Calculated properties

ordered Ga₀.₅Al₀.₅As₀.₅Sb₀.₅(112̄0) surface [P3m1, no. 156], 8.4 Å film | HSE06@PBE | computed minimum direct band gap 2.019 eV
MgAu2SiS4 [Pmn21], sheet, 2 layers | HSE06@PBE (remark: doubtful: the step to a band edge, which was taken from another method's bands, may not hold here) | computed minimum direct band gap 2.671 eV
ordered Sn₀.₅Ge₀.₅Se [Pmc2₁, no. 26] | DFT-LDA | computed minimum direct band gap 0.801 eV
Cs₂GeF₆(110) surface [Fm3̄m, no. 225], 13.0 Å film | DFT (PBE) | computed minimum direct band gap 5.795 eV
2H-AlN | HSE06@PBE | computed minimum direct band gap 5.537 eV [expt.: band gap 6.2 eV (2H, direct)]
PbSb₂Te₄ [R3̄m, no. 166], two-dimensional structure, 2 layers | HSE06 hybrid DFT | computed minimum direct band gap 0.645 eV
GaAl₅N₆(101̄0) surface [P31m, no. 157], 4.7 Å film | HSE06@PBE | computed minimum direct band gap 3.171 eV
alpha-GeSe [Pnma, no. 62], two-dimensional structure, 4 layers | rev-vdW-DF2 | computed minimum direct band gap 0.876 eV [expt.: GeSe (Pnma): smallest direct gap 1.52 eV (nanostructure, 4 layers, diffuse reflectance)]
HfSiC₂(112̄0) surface [P3m1, no. 156], 10.0 Å film | HSE06@PBE | computed minimum direct band gap 2.072 eV
Cd₂P₃I(001) surface [C2/c, no. 15], 3.7 Å film | DFT (PBEsol) | computed minimum direct band gap 1.402 eV [expt.: bulk Cd2P3I (Cc): band gap 1.83 eV]
Sb2Se3 [Pnma], sheet, 2 layers | PBE+D3(BJ) | computed minimum direct band gap 0.890 eV [expt.: bulk Sb2Se3 (orthorhombic, Pnma): smallest direct gap 1.17 eV (298 K)]
Ge2Bi2Se5 [P-3m1] | PBE0@PBE (remark: doubtful: the k-mesh, or the interpolation on it, may be too coarse) | computed minimum direct band gap 1.348 eV